Computed values

Within SevenNet-l3i5 (machine-learned potential), SnGe2SiO8 (space group P2, No. 3) is found to have an E_f of -1.8 eV per atom.
Within PET-OMat-S (machine-learned potential), rutile NiF2 (space group P42/mnm) is found to have a volume per atom of 12 Å^3/atom. In the lab, it shows a volume of 11.11 Å³/atom (diffraction).
Cd4Te3Se (space group Pm-3m, No. 221) was studied in SevenNet-0 (machine-learned potential), where its G_VRH equals 16.78 GPa, its Hill-averaged Young's modulus equals 45.28 GPa, its c11 equals 72.78 GPa, its c12 equals 38.75 GPa, its c44 equals 16.62 GPa and its Poisson's ratio (Voigt–Reuss–Hill average) equals 0.349.
Within PBEsol, ZrSnO4 (space group C2) is found to have a volume per atom of 25 Å^3/atom.
Ta4C5 (space group I4/m) was studied in SevenNet-l3i5 (machine-learned potential) (remark: without LO-TO splitting), where its highest-frequency Γ mode without LO–TO splitting equals 689 1/cm.
Within r2SCAN, CaCO3 (space group P321, No. 150) is found to have a volume per atom of 12 Å^3/atom. Experimentally, CaCO3 (R-3c) has a volume of 12.25 Å³/atom (295 K, diffraction).
cubic GeTiO3 was studied in PBE, where its lattice parameter along the a axis equals 3.878 Å, its D_calc equals 4.799 g/cm^3 and its ⟨d_NN⟩ equals 2.099 Å.
Within LDA, In5GaP6 (space group Pm) (-4.5% uniaxial strain along [010], other dimensions held) (remark: doubtful) is found to have an energy difference ΔE with respect to the unstrained lattice of 20.67 meV/atom.
Within PBEsol, Sc7YN8 (space group P2/m, No. 10) (-4.5% biaxial strain parallel to (001)) is found to have a volume per atom of 11 Å^3/atom.
δ-WN was studied in PBEsol, where its volume per atom equals 10 Å^3/atom. In experiments on it, the volume is 10.23 Å³/atom (diffraction).
Within revPBE+D3(BJ), beta-Sn (space group I4_1/amd, No. 141) is found to have a DOS near E_F (about ±0.2 eV) of 0.465 states/eV per atom and a mean carrier speed at the Fermi energy of 12.93 10⁵ m/s.
Within PBE+D3(BJ), MoSSe (space group P6_3mc, No. 186) (+0.75% biaxial strain parallel to (0001)) (remark: without LO-TO splitting) is found to have a highest-frequency Γ mode without LO–TO splitting of 434 1/cm. In experiments on MoSSe (P3m1), the highest zone-centre phonon is 442 cm⁻¹ (film, 1 layer, 10 K, Raman).
Within PBEsol, WMo (space group P3m1, No. 156) is found to have a calculated VBM–CBM gap of 0.0 eV.
Within MS2, Au3NaO2 (space group P-3m1, No. 164) is found to have a calculated smallest direct gap of 1.572 eV.
ZrHfN2 (space group P4/mmm, No. 123) (+1% biaxial strain parallel to (001)) was studied in PBE, where its DOS near E_F (about ±0.2 eV) equals 0.317 states/eV per atom, its mean carrier speed at the Fermi energy equals 10.03 10⁵ m/s, its energy difference ΔE with respect to the unstrained lattice equals 4.536 meV/atom and its average of the two in-plane principal stresses (tension taken as positive) equals 6.010 GPa.
B1 BaS was studied in rSCAN, where its volume per atom equals 33 Å^3/atom. When it is measured, the volume is 32.58 Å³/atom (diffraction).
AlCl3 (space group C2/m, No. 12) was studied in HSE06@PBE, where its calculated smallest direct gap equals 6.681 eV.
MoWS2Se2 (space group P-6m2, No. 187) (+0.75% uniaxial deformation along [1-100]) was studied in PET-MAD-S 1.6+D3(BJ) (machine-learned potential), where its energy difference ΔE with respect to the unstrained lattice equals 0.764 meV/atom and its uniaxial stress σ (positive in tension) equals 1.609 GPa.
Ga4InP5 (space group Imm2, No. 44) was studied in PBE, where its lattice parameter along the a axis equals 3.953 Å, its b lattice parameter equals 19.79 Å, its length of lattice vector c equals 5.596 Å, its D_calc equals 4.161 g/cm^3 and its ⟨d_NN⟩ equals 2.400 Å.
Bi2S3 (space group Pnma, No. 62) was studied in PBE+D3(BJ), where its distance from Bi to its farthest first-shell neighbor equals 3.227 Å.
Within SevenNet-0 (machine-learned potential), Cd2CaAs2 (space group P-3m1, No. 164) is found to have a volume per atom of 25 Å^3/atom. Experiment gives Cd2CaAs2 (P-3m1) a volume of 23.99 Å³/atom (diffraction).
An isolated sheet of NbSeI2 was studied in HSE06, where its calculated VBM–CBM gap equals 1.4 eV.
Within r2SCAN+rVV10, PtNbSe4 (space group P2/m, No. 10) (remark: doubtful: it includes the strain energy of another functional's geometry) is found to have an E_f of -0.5 eV per atom.
3C-GaP was studied in PBEsol, where its static k value equals 13. As measured, it has a static permittivity of 11.1 (cubic).